Ba2IrZnO6 [Fm-3m] (+2% biaxial strain in the (001) plane) was studied in DFT (PBEsol) (remark: not the ground state), where its calculated band gap equals 0.00 eV.

gamma-GaSe [R3m] (-0.8% uniaxial strain along [11-20]) was studied in PBE0, where its calculated band gap equals 2.60 eV. In experiments on unstrained GaSe (R3m), the band gap is 2.0 eV.

Within DFT (r2SCAN), Cd$_{2}$SiTe$_{4}$ [I$\bar{4}$2m, no. 121] is found to have a calculated band gap of 1.88 eV.

B$_{3}$PAsSb [P3m1, no. 156] (+1.6% uniaxial strain along [0001], other dimensions held) was studied in TASK, where its calculated band gap equals 0.73 eV.

Within hybrid DFT (HSE06), V$_{5}$Mo$_{2}$ [I4/mmm, no. 139] is found to have a calculated band gap of 0.00 eV.

Pb$_{4}$S$_{2}$SeTe [P4mm, no. 99] (+3% uniaxial strain along [100]) was studied in hybrid DFT (HSE06), where its calculated band gap equals 0.41 eV.

chalcopyrite ZnSnN2 [I-42d] (at 2.5 GPa) was studied in DFT-LDA, where its calculated band gap equals 0.33 eV.

Within DFT (r2SCAN), ZrTiCu [P4/nmm, no. 129] is found to have a calculated band gap of 0.00 eV.

Within hybrid DFT (HSE06), LiZn$_{2}$GaSe$_{4}$ [I$\bar{4}$2m, no. 121] is found to have a calculated band gap of 2.72 eV.

Within GW (G0W0 from PBE), half-Heusler TiPtGe (+0.8% biaxial strain in the (001) plane) is found to have a calculated band gap of 1.21 eV.

AgIO$_{3}$ [R3m, no. 160] was studied in DFT-LDA, where its calculated band gap equals 1.65 eV. When AgIO3 (Pca21) is measured, the band gap is 3.4 eV (approximate value).

Within HSEsol, Cd4SnS5 [I4/mmm] (on the lattice of Pb4SnS5) is found to have a calculated band gap of 0.00 eV.

SnSSe [Cc] was studied in optB88-vdW, where its calculated band gap equals 1.01 eV. In the lab, SnSSe (alloy, P-3m1) shows a band gap of 1.59 eV (nanostructure, diffuse reflectance).

TiNb$_{3}$B$_{4}$ [Pmm2, no. 25] was studied in HSEsol+SOC, where its calculated band gap equals 0.00 eV.

Within hybrid DFT (HSE06), NaTbO$_{2}$ [I4$_{1}$/amd, no. 141] (+1% biaxial strain in the (001) plane) is found to have a calculated band gap of 4.66 eV.

Within hybrid DFT (HSE06), CdZnTe$_{2}$ [P3m1, no. 156] is found to have a calculated band gap of 1.66 eV.